MoReS2Se2 (P3m1, no. 156) by rev-vdW-DF2 => volume 18.9 Å3/atom
β-InGaO3, (010) biaxial strain, ε = +3% by PET-OMat-S (machine-learned potential) => volume 13.4 Å3/atom; vs experiment: unstrained InGaO3 (P63/mmc): volume = 11.42 Å³/atom (diffraction)
PtCoSi (Pm, no. 6) by PBEsol => volume 12.7 Å3/atom
W3MoO12 (R-3, no. 148), (11-20) biaxial strain, ε = +1% by PET-OMAD-S (machine-learned potential) => volume 13.6 Å3/atom